r2SCAN run on Mg2Co3Cu3C2 (space group P-4m2) (remark: doubtful: a missing or small moment may come from starting with too little spin, or none) finished: mean atomic volume = 11 A^3/atom
PET-OMAD-S (machine-learned potential) run on NaAsSTe (space group Pmm2) finished: mean atomic volume = 24 A^3/atom
SevenNet-l3i5 (machine-learned potential) run on Sn2TaGeO8 (space group Pmm2) finished: mean atomic volume = 12 A^3/atom
PET-OMat-S (machine-learned potential) run on Tm (space group P63/mmc) finished: mean atomic volume = 30 A^3/atom [expt.: volume 30.27 Å³/atom (diffraction)]
PET-OMat-S (machine-learned potential) run on Hf3TiN4 (space group Pmm2) finished: mean atomic volume = 11 A^3/atom
PBE run on PdTe2 (space group Pa-3) finished: mean atomic volume = 25 A^3/atom [expt.: PdTe2 (P-3m1): volume 23.90 Å³/atom (113 K, diffraction)]
rev-vdW-DF2 run on Ge8S3Se3Te2 (space group Pm) finished: mean atomic volume = 24 A^3/atom
PBE+rVV10L run on PbSiP2 (space group R3m), at 8 gigapascals finished: mean atomic volume = 22 A^3/atom
MACE-MPA-0+D3(BJ) (machine-learned potential) run on CaGa2SnO6 (space group R-3), at 3 GPa finished: mean atomic volume = 13 A^3/atom
r²SCAN+D4 run on zinc-blende GaP (space group F-43m) finished: mean atomic volume = 20 A^3/atom [expt.: volume 20.24 Å³/atom (diffraction)]
PET-OMAD-S+D3(BJ) (machine-learned potential) run on wurtzite CdSe (space group P63mc), +2% uniaxial strain along [0001] finished: mean atomic volume = 27 A^3/atom [expt.: unstrained CdSe (P63mc): volume 28.05 Å³/atom (diffraction)]
MACE-MPA-0 (machine-learned potential) run on In3Al3N4As2 (space group P3m1), biaxial ε∥ = +0.75%, (0001) plane finished: mean atomic volume = 17 A^3/atom
GFN1-xTB (tight binding) run on GeSi3 (space group R3m) finished: mean atomic volume = 23 A^3/atom
PBE run on WRuO4 (space group Cmmm), -1% biaxial strain in the (010) plane finished: mean atomic volume = 11 A^3/atom
rSCAN run on Fe2InO4 (space group R-3m), ferromagnetic order finished: mean atomic volume = 12 A^3/atom
PBE run on CsRbSc2Se4 (space group C2/m) finished: mean atomic volume = 29 A^3/atom
r2SCAN run on Cr3Pt (space group P6_3/mmc) finished: mean atomic volume = 13 A^3/atom [expt.: Cr3Pt (Pm-3n): volume 13.03 Å³/atom (diffraction)]
PBE run on SnZnO2 (space group P3m1) finished: mean atomic volume = 16 A^3/atom
r2SCAN run on spinel zinc thioaluminate finished: mean atomic volume = 18 A^3/atom [expt.: volume 17.88 Å³/atom (diffraction)]
PBEsol run on Fe7Mo (space group Im-3m) (remark: doubtful) finished: mean atomic volume = 11 A^3/atom
PET-MAD-S 1.6 (machine-learned potential) run on HfZrN2F2 (space group P-4m2), +1% strain applied along the [110] axis finished: mean atomic volume = 11 A^3/atom
SevenNet-l3i5 (machine-learned potential) run on Cu2NiSe3 (space group P-6m2) finished: mean atomic volume = 20 A^3/atom
PBE run on L12 zirconium trialuminide (space group Pm-3m) finished: mean atomic volume = 17 A^3/atom [expt.: ZrAl3 (I4/mmm): volume 17.34 Å³/atom (diffraction)]
LDA run on AlTaO4 (aluminium tantalate) (space group I-4m2) finished: mean atomic volume = 11 A^3/atom [expt.: AlTaO4 (C2/m): volume 11.73 Å³/atom (diffraction)]
PET-OMat-S (machine-learned potential) run on Hf5CN4 (space group I4/mmm), -1.5% strain applied along the [110] axis finished: mean atomic volume = 12 A^3/atom
PET-MAD-S 1.6 (machine-learned potential) run on Ta3V3GaGe (space group R3), at 10 gigapascals finished: mean atomic volume = 14 A^3/atom
PET-OMat-S (machine-learned potential) run on tetragonal strontium hafnate (space group I4/mcm) finished: mean atomic volume = 14 A^3/atom
r2SCAN run on Cd2SSe (space group R-3m) finished: mean atomic volume = 22 A^3/atom
MACE-MPA-0 (machine-learned potential) run on ScTaO4 (scandium tantalate) (space group Cmmm), biaxial ε∥ = -2%, (100) plane finished: mean atomic volume = 12 A^3/atom
WC run on ZnSe (zinc(II) selenide), biaxial ε∥ = +1.2%, (001) plane finished: mean atomic volume = 23 A^3/atom [expt.: unstrained ZnSe (F-43m): volume 22.55 Å³/atom (diffraction)]
LDA run on K5CuSb2 (space group R-3m), biaxial ε∥ = -2.4%, (0001) plane finished: mean atomic volume = 31 A^3/atom
r²SCAN+rVV10 run on Li6SiWTe8 (space group P-42m), biaxial ε∥ = +0.8%, (001) plane finished: mean atomic volume = 34 A^3/atom